First-principles data

Compound; Symmetry; Case; Method; Remark; Energy of formation [eV per atom]; measured
Ge3Si7C2; Cm; -; PET-OMat-S (machine-learned potential); -; 0.22; -
monoclinic SnSiO4; C2, monoclinic; -; MS2; doubtful: it includes the strain energy of another functional's geometry; -2.14; -
1T-titanium diselenide; P-3m1, trigonal; -; DFT-LDA; doubtful: it includes the strain energy of another functional's geometry; -1.15; -
orthorhombic In4AsSb3; Amm2, orthorhombic; -; DFT (PBEsol); -; -0.09; -
rhombohedral GeBi2SeTe3; R3m, rhombohedral; two-dimensional structure, 1 ML; vdW-DF-C09; -; -0.19; -
orthorhombic Hg5Se2Te3; Imm2, orthorhombic; -; revPBE+D3; doubtful: it includes the strain energy of another functional's geometry; -0.12; -
orthorhombic Al3P2As; Imm2, orthorhombic; -; r2SCAN meta-GGA; doubtful: it includes the strain energy of another functional's geometry; -0.70; -
orthorhombic lead monoxide (PbO); Pmn21, orthorhombic; -; MACE-MPA-0+D3(BJ) (machine-learned potential); doubtful; -1.25; PbO (phase not stated): formation enthalpy = -52.1 kcal/mol (298 K)
rutile-type PdF2; P42/mnm; -; DFT-LDA; doubtful: it includes the strain energy of another functional's geometry; -1.21; formation enthalpy = -495 kJ/mol (at 298 K, by solution calorimetry)
rock salt titanium mononitride; -; -; DFT (PBEsol); -; -1.93; formation enthalpy = -337.9 kJ/mol (B1, 298.15 K)
monoclinic Mg2ZnO3; P21/m, monoclinic; -; RPBE; -; -2.09; -
trigonal GeSi5; P3m1, trigonal; -; PW91; doubtful: it includes the strain energy of another functional's geometry; 0.01; -